Calculated properties

Task: estimate the PET-OMat-S (machine-learned potential) result for Zn3SiGe2C3S3 (space group No. 159).
Answer: volume 15 Å³ per atom

Q: What does PBEsol give for AlCuZr4 (space group No. 123)?
A: The volume is 19 Å³ per atom.

Task: estimate the PET-MAD-S 1.6 (machine-learned potential) result for PdRb2SSe (space group No. 12) (C2/m order with 50% unlike pairs).
Answer: volume 28 Å³ per atom

Task: estimate the r2SCAN result for Ga2BaB2O7 (space group No. 63) (-3% biaxial strain in the (001) plane).
Answer: volume 12 Å³ per atom
Experimentally, unstrained Ga2BaB2O7 (Cmcm) has a volume of 12.36 Å³/atom (diffraction).

Task: estimate the PET-MAD-S 1.6 (machine-learned potential) result for WGaInO6 (space group No. 163).
Answer: volume 11 Å³ per atom

Q: What does r2SCAN+D3(BJ)-ATM give for Na2UO4 (space group Pbam)?
A: The volume is 14 Å³ per atom.
As measured, Na2UO4 (Pccn) has a volume of 14.49 Å³/atom (diffraction).

Q: What does r2SCAN+D3(BJ) give for C3H6N6O5 (space group No. 14) (at 3 GPa)?
A: The volume is 8 Å³ per atom.
In experiments on C3H6N6O5 (P21/c) at ambient pressure, the volume is 9.64 Å³/atom (173 K, diffraction).

Task: estimate the r2SCAN result for B2 PdAl (space group Pm-3m) (-0.5% uniaxial strain along [111]).
Answer: volume 14 Å³ per atom

Q: What does r2SCAN+rVV10 give for Pt3RhSr2Si4 (space group No. 115)?
A: The volume is 18 Å³ per atom.

Q: What does PBEsol give for cubic zirconium(IV) nitride?
A: The volume is 11 Å³ per atom.
As measured, it has a volume of 10.94 Å³/atom (diffraction).

Q: What does WC give for inverse perovskite InSc3N (at 1.5 GPa)?
A: The volume is 17 Å³ per atom.
Experimentally, InSc3N (Pm-3m) at ambient pressure has a volume of 17.60 Å³/atom (diffraction).

Task: estimate the PBEsol result for Au3Ni3Mo2 (space group No. 59).
Answer: volume 14 Å³ per atom

Q: What does rev-vdW-DF2 give for SbNO2F6 (space group No. 65) (at 8 GPa)?
A: The volume is 11 Å³ per atom.

Q: What does HISS give for TlNbHf2 (space group No. 63)?
A: The volume is 21 Å³ per atom.

Q: What does SOGGA give for Co3CeB2 (space group No. 191)?
A: The volume is 11 Å³ per atom.
In experiments on it, the volume is 11.23 Å³/atom (diffraction).

Task: estimate the HSE06+D3 result for C18Br2F10N2S2 (space group P21/c) (at 2 GPa).
Answer: volume 13 Å³ per atom
Measurements on C18Br2F10N2S2 (P21/c) at ambient pressure find a volume of 14.10 Å³/atom (110 K, diffraction).